With DFT (PBE), we obtain for ordered Mg0.5Zn2.5As2 [P-42m, tetragonal] (remark: doubtful) a DOS near E_F (about ±0.2 eV) of 0.166 states/eV per atom.
Calculations on TiCo2Hg [Fm-3m, cubic] with DFT (PBEsol) (remark: doubtful) yield a DOS near E_F (about ±0.2 eV) of 0.379 states/eV per atom.
Calculations on Ca3Ga [Fm-3m, cubic] with DFT (r2SCAN) yield a DOS near E_F (about ±0.2 eV) of 0.678 states/eV per atom and a mean Fermi speed of 3.933 10⁵ m/s.
Calculations on FeCoNi2 [Pmm2, orthorhombic] ((001) biaxial strain, ε_∥ = -3%, ε_⊥ = 0) with DFT (PBEsol) yield a DOS near E_F (about ±0.2 eV) of 0.698 states/eV per atom, a spin polarization near the Fermi level of -52.64 %, a highest spin magnetic moment among all atomic sites of 2.673 μB, an energy relative to the unstrained structure of 34.41 meV per atom and an average in-plane stress (σ_xx + σ_yy)/2 (tensile > 0) of -17.52 GPa.
Calculations on NiAs-type MoN [P63/mmc, hexagonal] (+2.25% [11-20]/[0001] shear strain) with DFT (PBEsol) yield a DOS near E_F (about ±0.2 eV) of 0.466 states/eV per atom, a mean Fermi speed of 6.951 10⁵ m/s, an energy relative to the unstrained structure of 4.671 meV per atom and a tangential stress of 6.676 GPa.
With PBE+D2, we obtain for SrZrCo4Ge4 [C2/m, monoclinic] a DOS near E_F (about ±0.2 eV) of 0.684 states/eV per atom.
When Fe (Im-3m) is measured, the shear modulus is 81.4 GPa (293 K), the Young's modulus is 205 GPa (polycrystal, mean of compiled measurements) and the C11 is 237 GPa (α, bcc, single crystal, 298 K). With DFT-LDA, we obtain for α-Fe a DOS near E_F (about ±0.2 eV) of 0.945 states/eV per atom, a mean Fermi speed of 4.291 10⁵ m/s, a spin polarization near the Fermi level of 40.02 %, a shear modulus (VRH average) of 117.5 GPa, an E_Hill of 305.8 GPa and an elastic stiffness c11 of 367.2 GPa.
Calculations on Se [Pm-3m, cubic] with r²SCAN+D3(BJ) yield a DOS near E_F (about ±0.2 eV) of 0.457 states/eV per atom and a mean Fermi speed of 16.84 10⁵ m/s.
With optB88-vdW, we obtain for CdAg [Pm-3m, cubic] a DOS near E_F (about ±0.2 eV) of 0.256 states/eV per atom, a mean Fermi speed of 15.73 10⁵ m/s, a shear modulus (VRH average) of 14.30 GPa, an E_Hill of 40.27 GPa, an elastic stiffness c11 of 74.25 GPa and an elastic stiffness c12 of 72.01 GPa.
Calculations on B2NP [P-3m1, trigonal] with rVV10 yield a DOS near E_F (about ±0.2 eV) of 0.296 states/eV per atom and a mean Fermi speed of 9.515 10⁵ m/s.
With PBE+SOC, we obtain for W3GeSi5 [Fmm2, orthorhombic] (uniaxial ε_[001] = -3%, ε_⊥ = 0) (remark: doubtful) a DOS near E_F (about ±0.2 eV) of 0.082 states/eV per atom.
Calculations on Mn2ZnAl [P4/mmm, tetragonal] with DFT (PBE) yield a DOS near E_F (about ±0.2 eV) of 0.691 states/eV per atom, a mean Fermi speed of 3.746 10⁵ m/s, a spin polarization near the Fermi level of -47.68 % and a highest spin magnetic moment among all atomic sites of 2.536 μB.